Calculated properties

CoPt₂ (I4/mmm) was studied in DFT (r2SCAN), where its incompressibility equals 239 GPa. Within DFT (r2SCAN), the (100) face of Cu₃Mg₅CoO₉ (P1̄) is found to have a γ_surf of 1.15 J m⁻². Within DFT (r2SCAN), the (101) face of LuCu (Cmcm) is found to have a vacuum work function of 3.56 eV. TiMoB₃ (Cmcm) was studied in DFT (r2SCAN), where its volume per atom equals 9.2 Å³/atom. SnGe₂ (Imm2) was studied in DFT (r2SCAN), where its calculated density equals 5.47 g/cm³, its energy relative to competing phases equals 38 meV/atom, its cohesive energy of the solid equals 3.64 eV/atom and its electronic DOS g(E_F) equals 0.01 per eV per atom. Within DFT (r2SCAN), Mn4Co4Ni4GeSi3 (Cmmm) is found to have an incompressibility of 200 GPa. La₄Y₂Cu₃P₃O₆ (Cmcm) was studied in DFT (r2SCAN), where its incompressibility equals 115 GPa. Within DFT (r2SCAN), Ru₄SeS₇ (R3̄) is found to have an E_f of -0.66 eV/atom. Interstitial H in fluorite-type CoSi2 (Fm-3m) was studied in DFT (PBEsol), where its binding energy for single-H insertion equals -0.65 eV, its effective volume of one added hydrogen atom equals 2.8 Å^3 and its change in total cell magnetisation on addition of one hydrogen atom equals 0.00 μB. Within DFT (r2SCAN), CaGa₄Ge₂ (C2) (spin-paired calculation) is found to have a volume per atom of 20.5 Å³/atom. The (001) face of AgNi₂CoO₆ (C2/m) (spin-paired calculation) was studied in r2SCAN+U+rVV10, where its valence band maximum below the vacuum level equals 4.98 eV. Na₆SeS₅ (P31m) was studied in hybrid DFT (HSE06), where its theoretical energy gap equals 1.65 eV. Within r2SCAN+rVV10, Li5Nb4SbF30 (P3) is found to have a calculated density of 3.81 g/cm³, an energy relative to competing phases of 43 meV/atom and a cohesive energy of the solid of 4.82 eV/atom. Within DD-RSH-CAM with spin-orbit coupling, Sc4TeS5 (C2) is found to have a theoretical minimum direct energy gap less the fundamental gap with the dielectric-dependent range-separated hybrid DD-RSH-CAM of 0.24 eV. Within r2SCANh, Mg₃NiO₄ (Cm) is found to have a theoretical energy gap of 3.19 eV. Rb₂Zn₃S₄ (Ibam) was studied in r2SCAN+rVV10, where its magnetic moment per atom equals 0.00 μ_B/atom. Within DFT (r2SCAN), La₂Pd₂Al (Immm) is found to have a volume per atom of 23.3 Å³/atom. The (101̄7) face of TlV₄S₈ (R3m) was studied in DFT (r2SCAN), where its γ_surf equals 0.18 J m⁻². Mo3GaSi5 (Fdd2) was studied in DFT (r2SCAN), where its shear modulus equals 131 GPa and its modulus of elasticity equals 324 GPa. Within RPBE, the (110) face of Ba₃InO (Pm3̄m) is found to have a N adsorption energy (RPBE) of 0.02 eV. He at an interstitial site (Heᵢ) in PdAl₂ (Fm3̄m) was studied in DFT (r2SCAN), where its change in total cell magnetisation on addition of one helium atom equals 0.00 μB. Within DFT (r2SCAN), Cs3Bi7O9Te3 (P63cm) is found to have an incompressibility of 12 GPa. Within DFT (r2SCAN), Y₁₃N₁₅ (Cmmm) is found to have an E_f of -1.76 eV/atom. MgMoN2 (R3m) was studied in DFT (r2SCAN), where its volume per atom equals 9.7 Å³/atom. In the lab, MgMoN2 (P63/mmc) shows a volume of 9.68 Å³/atom (298 K, diffraction). Within DFT (r2SCAN), CaLaYHfCON₂ (P4/nmm) is found to have a theoretical energy gap of 0.00 eV. Within the study of doping limits (r2SCAN, against HSE06's band edges), MgSi₂B₁₂ (Cmc2₁) is found to have a p-type doping limit above the VBM of 0.68 eV, an n-type doping limit (E_CBM − E_F) of 1.19 eV and a lower of the two doping limits, each measured into the gap from its band edge of 0.68 eV. Within DFT (r2SCAN), Mg₇Nb₂O₆N₃ (P3̄m1) is found to have a calculated density of 4.64 g/cm³, an energy relative to competing phases of 70 meV/atom, a cohesive energy of the solid of 5.50 eV/atom and an electronic DOS g(E_F) of 0.07 per eV per atom. Within DFT (r2SCAN), the (0001) surface of WSi2P4 (P63/mmc) is found to have a valence band maximum below the vacuum level of 5.37 eV. CdCoO₂ (R3̄m) was studied in DFT (r2SCAN), where its theoretical energy gap equals 0.00 eV. CsTiNb₂W₈Si₂₂N₄₄ (Pm) was studied in DFT (r2SCAN), where its E_f equals -1.14 eV/atom. Within DFT (r2SCAN), SrZnGaO (P4/nmm) is found to have an E_f of -1.39 eV/atom. NdRh₆Sb₄ (P6̄m2) was studied in DFT (r2SCAN), where its E_f equals -0.65 eV/atom.